At the HSE06 hybrid DFT level, As1 B1 in P-6m2, #187 shows a theoretical band gap of 0.90 eV. Experiment gives As1 B1 (cubic (zinc blende), F-43m) a band gap of 1.82 eV (single crystal, 300 K, UV-visible absorption). At the HSE06@PBE level, the lithium zirconium tungsten oxide Li2ZrWO6 in R3, #146 ((0001) biaxial strain, ε = -1.5%) shows a theoretical band gap of 5.06 eV. At the DFT (PBEsol) level, Sn2GeSiO8 in Cmmm (-1.2% uniaxial strain along [001]) shows a theoretical band gap of 1.47 eV. At the PBE+D3(BJ) level, ZrPtS4 in P2/m (-3% uniaxial strain along [010]) shows a theoretical band gap of 0.65 eV.